Simulation summary

With r2SCAN, we obtain for Sr$_{3}$Sc$_{2}$O$_{5}$Se [P4/mmm] a formation energy from the elements of -3.27 eV atom⁻¹.
Calculations on α-BaZr(PO4)2 [C2/m] with r2SCAN yield a formation energy from the elements of -3.08 eV atom⁻¹.
With r2SCAN+U, we obtain for In$_{3}$CrO$_{6}$ [R$\bar{3}$] a formation energy from the elements of -2.04 eV atom⁻¹.
Calculations on W$_{6}$Mo [R$\bar{3}$] with r2SCAN yield a formation energy from the elements of 0.00 eV atom⁻¹.
Calculations on Fe$_{5}$Zn$_{4}$ [I4/mmm] with r2SCAN yield a formation energy from the elements of 0.01 eV atom⁻¹.
Calculations on Sc [Fm-3m] (no spin) with r2SCAN yield a formation energy from the elements of 0.10 eV atom⁻¹.
Calculations on LuW$_{7}$S$_{16}$ [R3m] with HSE06+D3 yield a formation energy from the elements of -0.86 eV atom⁻¹.
Calculations on MoCoB [Pnma] with r2SCAN+rVV10 yield a formation energy from the elements of -0.39 eV atom⁻¹.
With r2SCAN, we obtain for Y$_{3}$Pt$_{4}$Si$_{4}$ [Immm] a formation energy from the elements of -1.22 eV atom⁻¹.
With r2SCAN, we obtain for wurtz-stannite Cu$_{2}$CdSiS$_{4}$ a formation energy from the elements of -0.64 eV atom⁻¹.
With r2SCAN, we obtain for Ni$_{27}$Si$_{36}$N [Cm] (spin-restricted) a formation energy from the elements of -0.36 eV atom⁻¹.
Calculations on YTiSbO$_{6}$ [Pna2$_{1}$] with r2SCAN yield a formation energy from the elements of -2.88 eV atom⁻¹.
Calculations on ErPO4 [I41/amd] with r2SCAN yield a formation energy from the elements of -3.33 eV atom⁻¹. Experiment gives it a formation enthalpy of -1985 kJ/mol (powder, 298 K, oxide-melt drop solution calorimetry).
With r2SCAN, we obtain for HfWRe [Cmcm] (spin-restricted) a formation energy from the elements of -0.27 eV atom⁻¹.
Calculations on TiRu$_{3}$Si$_{2}$ [P4/mmm] with r2SCAN yield a formation energy from the elements of -0.74 eV atom⁻¹.
Calculations on BaMgTe$_{2}$ [Pnma] with r2SCAN yield a formation energy from the elements of -1.54 eV atom⁻¹.
Calculations on Cr$_{15}$Ta$_{16}$PoO$_{88}$ [R3m] with r2SCAN+rVV10 yield a formation energy from the elements of -2.32 eV atom⁻¹.
Calculations on Nb$_{2}$Co$_{4}$P$_{3}$ [P$\bar{6}$2m] with r2SCAN yield a formation energy from the elements of -0.74 eV atom⁻¹.
Calculations on YFeAl$_{5}$ [P4/mmm] with r2SCAN yield a formation energy from the elements of -0.35 eV atom⁻¹.
With HSEsol, we obtain for Y$_{7}$In$_{8}$VTe$_{16}$ [R$\bar{3}$m] a formation energy from the elements of -1.05 eV atom⁻¹.
With r2SCAN+D4, we obtain for SiSeS [Ima2] a formation energy from the elements of -0.62 eV atom⁻¹.
Calculations on Rb8Li8Mg7CrO16 [P1] with r2SCAN yield a formation energy from the elements of -2.04 eV atom⁻¹.
With r2SCAN+rVV10, we obtain for Sr$_{3}$B$_{2}$S$_{6}$ [C2/c] a formation energy from the elements of -1.63 eV atom⁻¹.
With r2SCAN, we obtain for RhSnTe [Pbca] a formation energy from the elements of -0.52 eV atom⁻¹.
With r2SCAN+rVV10, we obtain for CaPt$_{3}$O$_{6}$ [Cmmm] a formation energy from the elements of -1.28 eV atom⁻¹.
With r2SCAN+rVV10, we obtain for In$_{2}$VTe$_{4}$ [P$\bar{3}$m1] a formation energy from the elements of -0.49 eV atom⁻¹.
With r2SCAN+rVV10, we obtain for CdZn$_{3}$Se$_{4}$ [P$\bar{4}$3m] a formation energy from the elements of -0.79 eV atom⁻¹.
Calculations on Cu16Hg7Ge9S32 [Cm] (no spin) with r2SCANh yield a formation energy from the elements of -0.40 eV atom⁻¹.
Calculations on Sb$_{2}$SiTe$_{4}$ [R$\bar{3}$m] with r2SCAN yield a formation energy from the elements of -0.01 eV atom⁻¹.
With r2SCAN, we obtain for TiVI$_{6}$ [P$\bar{3}$1m] a formation energy from the elements of -0.87 eV atom⁻¹.
With r2SCAN, we obtain for AgZnGaS3 [I-42d] a formation energy from the elements of -0.73 eV atom⁻¹.
Calculations on Rh$_{5}$Ga$_{2}$Si [Pbam] with r2SCAN yield a formation energy from the elements of -0.67 eV atom⁻¹.